Calculated properties

Crystal	Symmetry	System	Method	Remark	V/N [A^3/atom]	experiment
Hf4NiGaN2	P-6m2	-	PET-OMat-S (machine-learned potential)	-	15.0	-
rhombohedral In3VO7	R3m, rhombohedral	-	HSE06	-	14.8	-
trigonal HfNbCGe	P-3m1, trigonal	(11-20) plane strained biaxially by -1.2%	PET-OMat-S (machine-learned potential)	-	15.0	-
tetragonal Ba3Lu2O6	I4/mmm, tetragonal	-	PBEsol	-	17.6	-
ZnSc4As4S	R3m	-	MACE-MPA-0+D3(BJ) (machine-learned potential)	-	26.7	-
GaTaO4	P1	-	HSE06	-	10.8	-
Hf3SSe5	P31m	-	vdW-DF2	-	27.6	-
monoclinic LiLa2RuO6	C2/m, monoclinic	(001) plane strained biaxially by -1.2%	PBEsol	-	11.7	unstrained LiLa2RuO6 (P21/c): volume 12.20 Å³/atom (diffraction)
hexagonal CsPbCO3H	P-6m2, hexagonal	at 1.5 GPa	PBEsol	-	16.9	-
tetragonal Ni5GeAs	P4/mmm, tetragonal	-	r²SCAN	-	11.9	-
tetragonal Ru5CoNi2	I4/mmm, tetragonal	at 8 GPa	r²SCAN	-	12.2	-
orthorhombic tribromofluoromethane (CBr3F)	Pnma, orthorhombic	at 6 GPa	HSE06+D3(BJ)	-	19.8	-
trigonal Cd2HgSSe2	P-3m1, trigonal	-	LDA	-	20.9	-
Ni4In3Sn2Sb	P3m1	-1.2% biaxial strain in the (0001) plane	r²SCAN	-	18.4	-
CrMn2Pt	Fm-3m	-	PBEsol	doubtful	13.1	-
trigonal TiPt2Se5Te	P3m1, trigonal	-	rVV10	-	23.3	-
tetragonal TiIr4Al3	P4/mmm, tetragonal	-	PET-OMat-S (machine-learned potential)	-	14.2	-
tetragonal PrMo2Si2C	P4/mmm, tetragonal	(001) plane strained biaxially by -0.75%	MACE-MPA-0 (machine-learned potential)	-	16.3	unstrained PrMo2Si2C (P4/mmm): volume 16.01 Å³/atom (295 K, diffraction)
orthorhombic CaGaNO	Pca21, orthorhombic	-	r²SCAN	-	14.0	-
tetragonal SrAg2F8	I422, tetragonal	-	HSE06	-	16.6	-
monoclinic C2H6Hg2O6S2	C2/c, monoclinic	at 4.5 GPa	r2SCAN+D3(BJ)	-	10.7	-
trigonal Ni2PtAl3	P3m1, trigonal	(10-10) plane strained biaxially by +1%	HSE06	-	13.6	-
orthorhombic AgZnCdTlS4	Aem2, orthorhombic	-	r²SCAN	-	23.9	-
tetragonal Mn2Co3Pt2Ni	I-4m2, tetragonal	-	PET-OMat-S (machine-learned potential)	-	11.6	-